Simulation summary

With PET-OMat-S (machine-learned potential), we obtain for CsCl-type AgCd a Voigt–Reuss–Hill shear modulus of 16.35 GPa, a modulus of elasticity (Hill average) of 45.56 GPa, an elastic stiffness coefficient c11 of 74.99 GPa, an elastic stiffness coefficient c12 of 69.47 GPa, an elastic stiffness coefficient c44 of 42.18 GPa and a Poisson's ratio (Voigt–Reuss–Hill average) of 0.394. Calculations on the titanium tungsten aluminum carbide Ti2W2AlC3 (P3m1) (under uniaxial strain of +2% in the [0001] direction) with PET-OMAD-S (machine-learned potential) yield a strain energy of 3.953 meV atom⁻¹ and a uniaxial stress (tension positive) of 5.458 GPa. With DFT (LDA), we obtain for YCl (R-3m) a density of states at the Fermi energy of 1.963 states/eV per atom and a Fermi-surface average of v_F of 1.249 10⁵ m/s. Calculations on ordered PbZr0.5Ti0.5O2S (I4mm) with DFT (r2SCAN) yield a computed direct band gap of 2.036 eV. With DFT (PBEsol), we obtain for ordered Ge0.25Sn0.75O2 (Immm) a computed direct band gap of 0.967 eV. With PBE+D3(BJ), we obtain for Al5As4Sb (I-4m2) a mean atomic volume of 24.0 A^3/atom. With DFT (r2SCAN), we obtain for Zn2Al5 (C2/m) (-1.5% biaxial strain in the (001) plane) a longest Al bond length in the first coordination shell of 2.839 angstrom and a strain perpendicular to the (001) plane of 1.641 %. Calculations on 1T-TiSe2 (P-3m1) (biaxial ε_∥ = +0.75%, (0001) plane) with PBE+D3(BJ) yield a lowest optical phonon frequency at Γ (imaginary shown as negative) of 140.3 cm⁻¹. With DFT (LDA), we obtain for the barium titanium oxide BaTiO3 (Pm-3m) (keeping the PbTiO3 lattice) an average nearest-neighbor distance of 2.102 angstrom and a Ba-site bond length averaged over the 12 nearest neighbours of 2.745 angstrom. With EAM (force field), we obtain for the Co-Pd compound Co3Pd (P-6m2) a mean atomic volume of 12.2 A^3/atom. With DFT (PBEsol), we obtain for the platinum cadmium oxide Pt3CdO6 (Cmmm) a mean atomic volume of 11.7 A^3/atom. With DFT (PBEsol), we obtain for ordered Al0.5In1.5SbBi (Fmm2) a mean density of states in a window of roughly ±0.2 eV centred on E_F of 0.299 states/eV per atom. With DFT (PBEsol), we obtain for HfGeO4 (P-4m2) (on the lattice of HfTiO4) an average nearest-neighbor distance of 1.969 angstrom and a Ge-site bond length averaged over the 4 nearest neighbours of 1.945 angstrom. Calculations on the lithium bismuth oxide LiBiO2 (R-3m) with DFT (PBEsol) yield an effective mass of electrons of 0.37 m₀. Calculations on NaCu2 (Fd-3m) with DFT (PBEsol) yield a B_0 of 71 GPa. With optB86b-vdW, we obtain for β-AlLi (Fd-3m) a lowest optical phonon frequency at Γ (imaginary shown as negative) of 268.9 cm⁻¹. With DFT (PBEsol), we obtain for ordered RuSi0.25Ge0.75 (R3) (keeping the Co4SiGe3 lattice) an elastic stiffness coefficient c33 of 713.9 GPa, an elastic stiffness coefficient c44 of 158.9 GPa, a Poisson's ratio (Voigt–Reuss–Hill average) of 0.337, a longitudinal sound speed in the polycrystalline material of 7.748 km/s, an isotropic aggregate V_S of 3.845 km/s and a Debye temperature from elastic constants of 568.0 K. Calculations on GeBi2Sb2Te7 (P-3m1) with rev-vdW-DF2 yield an E_form of -0.17 eV atom⁻¹. Calculations on the calcium lutetium manganese oxide CaLuMn2O6 (Pmc2_1) with DFT (r2SCAN) yield a largest atomic spin magnetic moment of 3.390 μ_B. Calculations on InGa3O6 (R3) (+1% biaxial strain in the (0001) plane) with DFT (LDA) yield a computed direct band gap of 2.421 eV. In the lab, In0.5Ga1.5O3 (alloy, monoclinic beta-Ga2O3 type (dominant), C2/m) shows a band gap of 4.55 eV (film). Calculations on the Ru-Cu-Al compound RuCuAl4 (P4/nmm) (biaxial ε_∥ = +1%, (001) plane) with PET-OMat-S (machine-learned potential) yield a lowest optical phonon frequency at Γ (imaginary shown as negative) of -27.23 cm⁻¹. With PW91, we obtain for Pt2CdZn (P4/mmm) a lowest optical phonon frequency at Γ (imaginary shown as negative) of 68.86 cm⁻¹. With PBE0, we obtain for Ca2NH (P-3m1) (under uniaxial strain of -3% in the [0001] direction, other dimensions fixed) a computed bandgap of 3.13 eV. Calculations on ordered InP0.8Sb0.2 (R3m) (biaxial ε_∥ = +1%, (11-20) plane) with PET-OMat-S (machine-learned potential) yield a strain energy of 1.881 meV atom⁻¹ and a mean in-plane stress σ_∥ (positive = tensile) of 1.025 GPa. Calculations on NiFeSi2O6 (R-3) with MACE-MPA-0 (machine-learned potential) yield a B_0 of 111 GPa. With HSE06@PBE, we obtain for ordered Ge0.5Si2.5N4 (I-4) a computed bandgap of 5.26 eV. Calculations on Hf2Sn3O10 (R-3m) with SevenNet-l3i5 (machine-learned potential) yield a lowest optical phonon frequency at Γ (imaginary shown as negative) of 69.84 cm⁻¹. With DFT (PBEsol), we obtain for the Au-Ag-In compound Au3Ag3In2 (P-6m2) a mean density of states in a window of roughly ±0.2 eV centred on E_F of 0.346 states/eV per atom. With DFT (PBE), we obtain for the sodium tin phosphide NaSnP (P6_3mc) (biaxial ε_∥ = +2%, (10-10) plane) (remark: doubtful) a static ε_r of 16.9. Calculations on Ge2SiN4 (Cc) (biaxial ε_∥ = -4.5%, (010) plane) with DFT (PBEsol) yield an effective mass of electrons of 0.34 m₀. Calculations on tetragonal RuTa (biaxial ε_∥ = -1%, (001) plane) with DFT (PBEsol) yield a mean density of states in a window of roughly ±0.2 eV centred on E_F of 0.999 states/eV per atom and a Fermi-surface average of v_F of 5.023 10⁵ m/s. Calculations on ordered YTa0.5Nb0.5O4 (C2) (biaxial ε_∥ = -2%, (001) plane) with DFT (PBE) yield a computed bandgap of 3.66 eV.